Computed values

At the CAM-B3LYP level, ordered Ge₀.₆Si₀.₄ in R3̄m shows a V/N of 21.6 Å^3/atom.
At the HSE12s level, RaAuSF in P4/nmm shows a V/N of 22.1 Å^3/atom.
According to SCAN+rVV10, InGa₂N₃ in I4̄m2 (+3% axial strain in the [001] direction) has a V/N of 12.7 Å^3/atom.
At the DFT-HSE06 level, Ta₂Al in P6₃/mmc shows a V/N of 17.0 Å^3/atom.
According to HSEsol, HfNi₂Si₂ in I4/mmm has a V/N of 13.1 Å^3/atom.
At the optB88-vdW level, TiPtSSe₃ in Pm shows a V/N of 21.8 Å^3/atom.
According to r2SCAN+D3(BJ)-ATM+SOC, MgScCu₄ in F4̄3m has a V/N of 14.1 Å^3/atom.
At the DFT-HSE06 level, HfV₃P₂ in I4mm shows a V/N of 13.8 Å^3/atom.
According to HISS, Mg₂Cu₃Bi in R3̄m has a V/N of 18.6 Å^3/atom.
In the lab, unstrained KNbO3 (P4mm) shows a volume of 12.98 Å³/atom (diffraction). At the BLYP level, rhombohedral KNbO₃ in R3m (+3% axial strain in the [112̄0] direction) shows a V/N of 14.2 Å^3/atom.
At the DFT-r2SCAN level, TiMo3 in Fm-3m shows a V/N of 15.6 Å^3/atom.
According to DFT-PBEsol, CaInGe in P3m1 has a V/N of 25.0 Å^3/atom.
At the r2SCAN+D4 level, SrMg2TeO6 in R-3 (at 2.5 GPa) shows a V/N of 12.4 Å^3/atom.
According to PET-OMat-S (machine-learned potential), TiAlGe in P6̄2m has a V/N of 16.1 Å^3/atom.
At the PET-MAD-S 1.6 (machine-learned potential) level, ZnPt₅ in C2/m shows a V/N of 15.1 Å^3/atom.
According to DFT-r2SCAN, GaAl₃AsSb₃ in R3m (-1.5% axial strain in the [11̄00] direction) has a V/N of 27.4 Å^3/atom.
According to r2SCAN+rVV10, Ta₂NbSi in Ama2 ((010) in-plane biaxial strain of +1%) has a V/N of 16.6 Å^3/atom.
At the DFT-r2SCAN level, monoclinic HfMo₂O₈ in C2/c (+1.5% axial strain in the [100] direction) shows a V/N of 12.9 Å^3/atom.
At the SCAN+rVV10 level, AlRhPdZn in F4̄3m shows a V/N of 13.3 Å^3/atom.
According to r2SCAN+rVV10, MnCo2Pb3 in Cmmm has a V/N of 20.5 Å^3/atom.
At the PBEsol+D3(BJ) level, KLi₂Bi in Pmmn shows a V/N of 25.8 Å^3/atom.
At the DFT-PBEsol level, ordered Ti₀.₂₅Hf₀.₇₅ in P4/mmm shows a V/N of 20.2 Å^3/atom.
According to DFT-r2SCAN, Cd2SeO in P-4m2 has a V/N of 21.8 Å^3/atom.
According to GFN1-xTB (tight binding), Al₄NAs₃ in Amm2 (remark: doubtful: it relaxed to a cell whose proportions differ from the given one's by over 8%) has a V/N of 18.3 Å^3/atom.
According to B3LYP+SOC, Ag₂CdSiSe₄ in I4̄2m has a V/N of 27.3 Å^3/atom.
According to N12, MgMn₂Au₂Sn in Imm2 (remark: not the ground state; doubtful: it relaxed to a cell whose proportions differ from the given one's by over 8%) has a V/N of 17.7 Å^3/atom.
At the r2SCAN+D3(BJ)-ATM level, ZrTiS6 in Pm shows a V/N of 19.8 Å^3/atom.
According to DFT-HSE06, Sc₃In₂Al₂N₇ in R3̄m ((0001) in-plane biaxial strain of +1%) has a V/N of 10.9 Å^3/atom.
According to DFT-PBEsol, MnNiO₂ in Cmmm (pressurized to 8 GPa) has a V/N of 9.0 Å^3/atom.
According to mBEEF, Al₄BNSb₄ in R3m has a V/N of 22.9 Å^3/atom.
At the DFT-PBEsol level, Ga₄Al₃N₄As₃ in R3m shows a V/N of 15.5 Å^3/atom.
According to rVV10, Sc2GeTe4 in R-3m has a V/N of 31.5 Å^3/atom.